Simulation summary

Crystal & Symmetry & Case & Method & Remark & Result & experiment \\
\hline
At2 Hg1 & P4$_{2}$/nmc & indium at the mercury position, 1 out of 8 & r2SCAN+D4 & - & theoretical widest gap near the Fermi level 0.589 eV; theoretical gap between filled and empty levels 0.000 eV & - \\
ScTaO4 & P2/m & neutral Ta vacancy, 24-atom cell & RS-DDH & doubtful: the cell, or its vacuum, may be too small for this result & theoretical widest gap near the Fermi level 3.355 eV; theoretical gap between filled and empty levels 3.355 eV; net spin moment of the cell 3 μB; largest spin moment on one atom 0.813 μB & - \\
Al1 P1 S1 Si1 & - & neutral silicon vacancy in a sheet, 48-atom simulation cell & HSE12s & - & theoretical widest gap near the Fermi level 1.561 eV; theoretical gap between filled and empty levels 0.690 eV; net spin moment of the cell 2 μB; largest spin moment on one atom 0.209 μB & - \\
baddeleyite (zirconium(IV) oxide) & - & silicon at the oxygen position (3-fold site), 1 out of 16 & HSE06 & - & theoretical widest gap near the Fermi level 2.397 eV; theoretical gap between filled and empty levels 1.782 eV & undoped ZrO2 (P21/c): band gap = 5.5 eV \\
Cd1 Cu1 Ga1 S3 & Cm & oxygen at the sulfur position (next to 2 Cd, 1 Cu and 1 Ga), 1 out of 18 & PBE0 & - & theoretical widest gap near the Fermi level 2.060 eV; theoretical gap between filled and empty levels 2.060 eV & - \\
ZrSe3 & P21/m & Pt substituting for Zr, 25% Pt & DD-RSH-CAM & - & theoretical widest gap near the Fermi level 0.478 eV; theoretical gap between filled and empty levels 0.478 eV & undoped ZrSe3 (ZrSe3 type, P21/m): optical gap = 1.25 eV \\
Ir1 O4 Rb3 & I4/mmm & chlorine at the oxygen position, doped with 6.25% chlorine & HSE06 & - & theoretical widest gap near the Fermi level 1.259 eV; theoretical gap between filled and empty levels 1.259 eV; net spin moment of the cell 7 μB; largest spin moment on one atom 0.807 μB & - \\
TiP2S6 & R3 & - & HSE06+D3(BJ) & - & theoretical widest gap near the Fermi level 2.136 eV; theoretical gap between filled and empty levels 2.136 eV & - \\